Computed values

formula; symmetry; system; theory; calculated band gap E_g [eV]; observed
CdMgI4; C2/m, monoclinic; ultrathin sheet, 1-layer slab; PBE0@PBE; 3.98; -
niobium pentoxide; P21/m, monoclinic; ultrathin sheet, 2 layers thick; HSE06@PBE; 4.81; bulk Nb2O5 (U3O8 type): band gap 3.3 eV
alpha-aluminum fluoride; R-3c, rhombohedral; -; WC; 7.57; band gap 11.0 eV (approximate value)
SnZnCa2; Amm2, orthorhombic; (010) slab, 6.5 Å slab; LDA; 0.00; -
CdHgZn3S5; R3m; (11-20) surface, 7.8 Å film; PBEsol; 1.67; -
gallium(II) sulfide; P63mc, hexagonal; ultrathin sheet, 2 layers thick; MS2; 2.34; GaS (beta-GaS, hexagonal layered, P63/mmc): band gap 2.44 eV (few layers, 10.3 nm, spectroscopic imaging ellipsometry)
InAlScN3; Cc, monoclinic; -; GW (G₀W₀@PBE); 2.99; -
Zn2CdSn3O6; Cm; -; PBE; 0.98; -
MgCaGe; F-43m, cubic; -; HSE06; 1.10; -
yttrium chloride; C2/m, monoclinic; ultrathin sheet, 2 layers thick; HSE06@PBE; 6.42; -
titanium nitride; P-6m2, hexagonal; -; PBE; 0.00; TiN (rock-salt (B1), Fm-3m): band gap 0 eV (a metal, no gap)
yttrium(III) selenide; R-3m, rhombohedral; ultrathin sheet, 3 layers thick; HSE03; 2.27; -
tetragonal BaNi2As2; I4/mmm; (101) surface, 11.5 Å film; PBE; 0.00; bulk BaNi2As2 (I4/mmm): band gap 0 eV (metallic, no gap)
SnO2; -; (100) film, about 11 Å thick; PBE; 0.84; -
Al2ZrSrGe2; Imm2, orthorhombic; (010) slab, 6.4 Å slab; PBE; 0.00; -
hawleyite (cadmium sulfide); -; (110) slab, 14.4 Å slab; PBEsol; 1.41; bulk CdS (cubic, F-43m): band gap 2.5 eV (298 K)